DFT results

| Compound | Symmetry | Functional | Remark | Result | measured |
|---|---|---|---|---|---|
| Li2MnO3 | R-3m | r²SCAN+U | - | largest atomic moment 2.60 μB; magnetisation 0.52 T; lead of parallel spins over the best other order 2.4 meV per magnetic atom | Li2MnO3 (C2/m): ordered moment = 2.345 μB (for Mn, 6 K, neutron powder diffraction) |
| ZrZnAl | Imma | r2SCAN | the magnetic order is undecided | largest atomic moment 0.37 μB; magnetisation 0.00 T; size of the spin polarisation at Fermi level 0.0 %; lead of parallel spins over the best other order -4 meV per magnetic atom | - |
| FeCo3B | Cmcm | PBE | - | largest atomic moment 2.60 μB; magnetisation 1.40 T; size of the spin polarisation at Fermi level 50 %; lead of parallel spins over the best other order 62 meV per magnetic atom | FeCo3B (phase not stated): saturation magnetisation = 1.14 T (298 K) |
| Li2EuSiS4 | I-42m | PBE | - | largest atomic moment 6.85 μB; magnetisation 0.50 T; lead of parallel spins over the best other order 0.9 meV per magnetic atom | - |
| serrabrancaite (MnPO4·H2O) | - | r²SCAN+U | - | largest atomic moment 3.34 μB; magnetisation 0.00 T; lead of parallel spins over the best other order -7 meV per magnetic atom | - |
| Rb2FeO(PO4) | Cc | r²SCAN+U | - | largest atomic moment 3.66 μB; magnetisation 0.00 T; lead of parallel spins over the best other order -216 meV per magnetic atom | - |
| Fe4Co2BP2 | Amm2 | r2SCAN | - | largest atomic moment 2.45 μB; magnetisation 1.24 T; size of the spin polarisation at Fermi level 52 %; lead of parallel spins over the best other order 71 meV per magnetic atom | - |
| Fe(OH)3·H2O | Pc | r²SCAN+U+rVV10 | - | largest atomic moment 4.00 μB; magnetisation 0.00 T; lead of parallel spins over the best other order -93 meV per magnetic atom | - |
| Li5Fe3O8 | P2/m | r2SCAN | - | largest atomic moment 3.71 μB; magnetisation 0.00 T; lead of parallel spins over the best other order -90 meV per magnetic atom | - |
| Sr2Co2O5 | Pmc21 | r²SCAN+U | - | largest atomic moment 2.83 μB; magnetisation 0.00 T; lead of parallel spins over the best other order -171 meV per magnetic atom | SrCoO2.5 (Ima2): ordered moment = 3.12 μB (for Co, give or take 0.13, the larger of two, on the octahedral site, at 10 K, by neutron diffraction, on a powder) |
| SrCrCl4 | I4/mcm | r²SCAN+rVV10 | - | largest atomic moment 3.40 μB; magnetisation 0.00 T; lead of parallel spins over the best other order -10 meV per magnetic atom | - |
| MnFeF6 | P21/c | PBE | - | largest atomic moment 3.76 μB; magnetisation 0.11 T; size of the spin polarisation at Fermi level 100 %; lead of parallel spins over the best other order -115 meV per magnetic atom | - |
| Na2MnP | Cmcm | r2SCAN | - | largest atomic moment 3.53 μB; magnetisation 0.00 T; size of the spin polarisation at Fermi level 0.0 %; lead of parallel spins over the best other order -77 meV per magnetic atom | - |
| Mg2ZnNi3O6 | Pmmm | r2SCAN | - | largest atomic moment 1.57 μB; magnetisation 0.00 T; lead of parallel spins over the best other order -188 meV per magnetic atom | - |
| antiperovskite Fe3SnN | Pm-3m | r2SCAN | - | largest atomic moment 2.14 μB; magnetisation 1.27 T; size of the spin polarisation at Fermi level 36 %; lead of parallel spins over the best other order 11 meV per magnetic atom | - |
| Hf2TiCo4Sn | I4/mmm | r2SCAN | - | largest atomic moment 1.36 μB; magnetisation 0.39 T; size of the spin polarisation at Fermi level 100 %; lead of parallel spins over the best other order 23 meV per magnetic atom | - |
| CrO2H | R-3m | r²SCAN+U | - | largest atomic moment 2.44 μB; magnetisation 0.00 T; lead of parallel spins over the best other order -8 meV per magnetic atom | - |
| MnS2 | P-3m1 | r²SCAN+rVV10 | the magnetic order is undecided | largest atomic moment 3.00 μB; magnetisation 0.64 T; lead of parallel spins over the best other order 0.0 meV per magnetic atom | MnS2 (Pa-3): ordered moment = 5 μB (for Mn, 4.2 K) |
| Eu2CdBi2 | Cmc21 | r²SCAN+rVV10 | the magnetic order is undecided | largest atomic moment 6.92 μB; magnetisation 1.01 T; size of the spin polarisation at Fermi level 99 %; lead of parallel spins over the best other order 3 meV per magnetic atom | - |
| TlNpO3 | Pm-3m | r2SCAN | - | largest atomic moment 1.84 μB; magnetisation 0.00 T | - |
| PaNiGe | Pnma | r2SCAN | - | largest atomic moment 0.49 μB; magnetisation 0.19 T; size of the spin polarisation at Fermi level 16 %; lead of parallel spins over the best other order 14 meV per magnetic atom | - |
| CrVF5 | C2/c | PBE+U | - | largest atomic moment 3.08 μB; magnetisation 0.00 T; lead of parallel spins over the best other order -3 meV per magnetic atom | saturation moment per atom = 0.123 μB |
| GdAg4Zn | F-43m | r2SCAN | - | largest atomic moment 7.16 μB; magnetisation 0.00 T; size of the spin polarisation at Fermi level 0.0 %; lead of parallel spins over the best other order -19 meV per magnetic atom | - |
| Ti2Bi | I4/mmm | r2SCAN | - | largest atomic moment 1.38 μB; magnetisation 0.00 T; size of the spin polarisation at Fermi level 0.0 %; lead of parallel spins over the best other order -96 meV per magnetic atom | - |